Computed values

According to WC, Mg2Cd3Te5 (magnesium cadmium telluride) (I-4m2) (+2.4% uniaxial strain along [100], other dimensions held) has a theoretical band gap of 1.24 eV. In the lab, Cd0.6Mg0.4Te (alloy, F-43m) shows a band gap of 2.35 eV (film, 5 K).
At the HISS level, K2Pb2S3 (potassium lead sulfide) (C2/m) shows a theoretical band gap of 2.05 eV.
According to MS-PBEl, zinc aluminate spinel has a theoretical band gap of 4.29 eV.
At the r²SCANh+SOC level, orthorhombic caesium lead bromide (+2.4% uniaxial strain along [100]) shows a theoretical band gap of 3.34 eV.
At the SG4 level, Sc2TiIr3 (P2/m) shows a theoretical band gap of 0.00 eV.
At the DFT (LDA) level, CsLuScF7 (cesium lutetium scandium fluoride) (Amm2) shows a theoretical band gap of 5.39 eV.
At the DFT-HSE06 level, InAl3As2Sb2 (Cm) shows a theoretical band gap of 1.23 eV.
At the DFT (LDA) level, Ti6ZnAs2 (P-62m) shows a theoretical band gap of 0.00 eV.
According to r²SCAN0, SrSnSe2 (Cm) has a theoretical band gap of 1.61 eV.
At the HISS level, NaBaAgSnTe2S2 (C2) shows a theoretical band gap of 2.54 eV.
According to evGW0@PBEsol, Be2SSe (P-4m2) has a theoretical band gap of 3.80 eV.
According to DFT (LDA), LaInTe2 (lanthanum indium telluride) (R3m) (-2% uniaxial strain along [11-20]) (remark: doubtful: the gap is so narrow that the bands may be crossed or inverted) has a theoretical band gap of 0.02 eV.
At the DFT-r2SCAN level, scandium orthoniobate (ScNbO4) (Pnc2) shows a theoretical band gap of 3.82 eV. In the lab, ScNbO4 (monoclinic wolframite-type, P2/c) shows a band gap of 4.8 eV (powder, UV-vis diffuse reflectance).
According to DFT-HSE06, LaRh2PtB (lanthanum rhodium platinum boride) (P4/mmm) has a theoretical band gap of 0.00 eV.
At the DFT-HSE06 level, In5GaP5As (P3m1) (+2% biaxial strain in the (11-20) plane, other dimensions held) shows a theoretical band gap of 0.66 eV.
According to DD-r²SCANH, InAl5As3P3 (P3m1) (-2% biaxial strain in the (0001) plane) has a theoretical band gap of 1.25 eV.
According to DFT-HSE06, Lu3AlC2F4 (Cm) has a theoretical band gap of 2.22 eV.
At the DD-RSH-CAM level, NaSr4B3N6 (Im-3m) (on the lattice of NaBa4B3N6) shows a theoretical band gap of 3.55 eV.
According to r²SCAN+D3(BJ), B2AsP (Cm) has a theoretical band gap of 1.24 eV.
According to DFT-HSE06, Ta3Ti3Ge2Si (P-62m) has a theoretical band gap of 0.00 eV.
According to DFT (LDA), Sn2GeSi2 (R-3m) (+0.8% biaxial strain in the (0001) plane) has a theoretical band gap of 0.00 eV.
At the DFT-PBEsol level, Ti3Mo2Pt intermetallic (P4/mmm) shows a theoretical band gap of 0.00 eV.
According to r²SCAN+D4, Ca4SbTe2Cl (I4/mmm) has a theoretical band gap of 1.58 eV.
According to SCAN, Cd6Te5Se (Cm) (+2.25% biaxial strain in the (010) plane) has a theoretical band gap of 0.57 eV.